Simulation summary

formula; space group; functional; result; measured
monoclinic Cs₂Hg(CO₃)₂; C2/m, monoclinic; hybrid DFT (HSE06); "computed lowest direct bandgap 2.59 eV; computed E_g^SOC 2.53 eV; computed lowest direct bandgap including spin-orbit interaction 2.57 eV"; -
triclinic C₅H₁₇N₂NaO₁₁P₂; P1̄, triclinic; hybrid DFT (HSE06); "computed lowest direct bandgap 5.73 eV; computed E_g^SOC 5.67 eV"; -
delafossite AgAlO2; R-3m; GW (G0W0@r2SCAN); "computed lowest direct bandgap 4.17 eV; Z factor at the valence band edge 0.76; quasi-particle pole strength at the conduction band bottom 0.79; computed E_g^SOC 2.96 eV; computed lowest direct bandgap including spin-orbit interaction 4.14 eV"; band gap 3.2 eV (3-layer polytype, powder, diffuse reflectance)
orthorhombic BaGa₄Te₇; Pmn2₁, orthorhombic; hybrid DFT (HSE06); "computed lowest direct bandgap 1.64 eV; computed E_g^SOC 1.40 eV; computed lowest direct bandgap including spin-orbit interaction 1.42 eV"; -
Na4SrAs2; R-3m; hybrid DFT (HSE06); "computed lowest direct bandgap 1.16 eV; computed E_g^SOC 1.10 eV"; -
RbYCoCl6; C2; hybrid DFT (HSE06); computed lowest direct bandgap 4.67 eV; -
trigonal Ba₂CaH₆; P3̄m1, trigonal; hybrid DFT (HSE06); "computed lowest direct bandgap 3.41 eV; computed E_g^SOC 3.05 eV"; -
tetragonal ordered Hg₀.₅Zn₀.₅Cl; I4/mcm, tetragonal; r2SCAN+rVV10; "computed lowest direct bandgap 0.85 eV; computed E_g^SOC 0.61 eV"; -
orthorhombic Ac₃N₂Cl₃; Cmcm, orthorhombic; r2SCAN+rVV10; "computed lowest direct bandgap 1.93 eV; computed E_g^SOC 1.33 eV"; -
monoclinic Rb₂AgPuBr₆; P2₁/c, monoclinic; r2SCAN+U; "computed lowest direct bandgap 1.86 eV; computed E_g^SOC 1.81 eV"; -
monoclinic C₂₂H₁₈O₈Zn; C2, monoclinic; hybrid DFT (HSE06); "computed lowest direct bandgap 3.11 eV; computed E_g^SOC 3.11 eV"; -
rhombohedral Cs₆SrBr₈; R3̄, rhombohedral; hybrid DFT (HSE06); "computed lowest direct bandgap 5.42 eV; computed E_g^SOC 5.20 eV; computed lowest direct bandgap including spin-orbit interaction 5.24 eV"; -